Simulation summary

| crystal | space group | system | method | volume per atom [A^3/atom] | experiment |
|---|---|---|---|---|---|
| Li$_2$Ba$_4$ScOsO$_6$F$_6$ | I4/mmm | - | r²SCAN+rVV10 | 13.2 | - |
| yttrium cobalt titanium nitride (YCo$_3$Ti$_2$N$_4$) | P2$_1$/m | - | DFT (r2SCAN) | 10.5 | - |
| intermetallic FeNi$_2$Bi | Fm-3m | - | r²SCAN+rVV10 | 14.2 | - |
| In$_2$SbTe$_2$ | P-3m1 | - | r²SCAN+rVV10 | 30.2 | - |
| Mn2Ni4Al3 | I4/mmm | - | DFT (r2SCAN) | 12.2 | - |
| zirconium molybdenum oxide (ZrMoO$_5$) | P2$_1$/c | - | r²SCAN+rVV10 | 12.8 | - |
| aluminum carbide (AlC) | R-3m | - | r²SCAN+rVV10 | 10.7 | - |
| CsVF3 | P63/mmc | - | hybrid DFT (HSE06) | 19.1 | - |
| cobalt manganese sulfide (CoMn$_2$S$_3$) | Immm | - | r²SCAN+rVV10 | 16.2 | - |
| scandium hafnium nitride (ScHf$_3$N$_5$) | Cm | spin polarization neglected | DFT (r2SCAN) | 12.9 | - |
| GdBi3O6 | C2/c | - | r²SCAN+rVV10 | 17.3 | - |
| ZnSn$_2$SiO$_5$ | P2$_1$2$_1$2$_1$ | - | r²SCAN+rVV10 | 15.3 | - |
| intermetallic NiIr$_7$ | Fm-3m | - | DFT (r2SCAN) | 13.9 | - |
| ditellurium bromide | C2/m | - | r²SCAN+rVV10 | 34.4 | Te2Br (Pnma): volume = 31.98 Å³/atom (diffraction) |
| bismuth oxide | C2/c | - | DFT (r2SCAN) | 16.9 | Bi2O3 (P-421c): volume = 16.91 Å³/atom (diffraction) |
| molybdenum manganese arsenide (MoMn$_3$As$_3$) | C2/m | - | r²SCAN+rVV10 | 16.6 | - |
| intermetallic LuYMn$_4$ | F-43m | - | DFT (r2SCAN) | 19.6 | - |
| Be$_2$CON$_2$ | P6$_3$cm | - | r²SCAN+rVV10 | 7.3 | - |
| manganese scandium molybdenum oxide (MnScMoO$_4$) | Imma | - | r²SCAN+U | 12.4 | - |
| Cs$_6$O(NO$_3$)(N$_3$)$_3$ | R-3c | - | r²SCAN+rVV10 | 22.5 | - |
| MgSiO2(CO3) | P21 | - | r²SCAN+rVV10 | 11.3 | - |
| intermetallic ScZr$_2$NbFe$_8$ | P3m1 | - | r²SCAN+rVV10 | 14.4 | - |
| BaLuAgTe3 | P21/m | - | r²SCAN+rVV10 | 32.3 | - |
| yttrium iridium oxide (Y$_2$IrO$_5$) | C2/c | - | DFT (r2SCAN) | 11.9 | - |
| Hf2V5Ni3 | Cmcm | - | DFT (r2SCAN) | 14.1 | - |
| FeSi$_3$O$_8$ | P2 | - | r²SCAN+U | 15.5 | - |
| potassium lithium titanium fluoride (KLiTiF$_5$) | P4/nmm | - | r²SCAN+U | 12.4 | - |
| C13H7N3Se | P21 | - | r²SCAN+D4 | 10.9 | - |
| lanthanum hafnium nitride (La$_3$Hf$_4$N$_3$) | R-3m | - | DFT (r2SCAN) | 19.1 | - |
| magnesium chromium carbide (MgCr$_2$C) | P6$_3$/mmc | - | DFT-PBEsol | 11.9 | - |
| Al7B16 | P6/mmm | no spin | DFT (r2SCAN) | 8.6 | - |
| NaSr$_7$Ti$_4$V$_4$N$_{16}$ | Cm | spin polarization neglected | DFT (r2SCAN) | 14.0 | - |